Calculated properties

PBE0@PBE gives a V_Se⁰ center in a sheet of CdSbSe3 (cell size N_atoms = 30) (remark: doubtful) an electron affinity χ of 4.2 eV.
rev-vdW-DF2 predicts that Sb4Se3Te3 (space group P-1, no. 2) has a unit-cell edge length a of 4.189 Å, a b-axis length of 7.265 Å and a c-axis lattice parameter of 10.14 Å.
In the lab, CdI2 (P63mc) shows a smallest direct gap of 3.8 eV (at an unstated temperature, by optical reflectivity, on a single crystal). LAK predicts that a 2D form of 2H-CdI2 (space group P-3m1, no. 164) (2 ML) has a calculated lowest direct bandgap of 3.157 eV.
r²SCAN gives a (11-20)-oriented PtSeTe surface (space group P3m1, no. 156) (5.9 Å thin film) a density of states within about 0.2 eV of the Fermi energy of 0.301 states/eV per atom.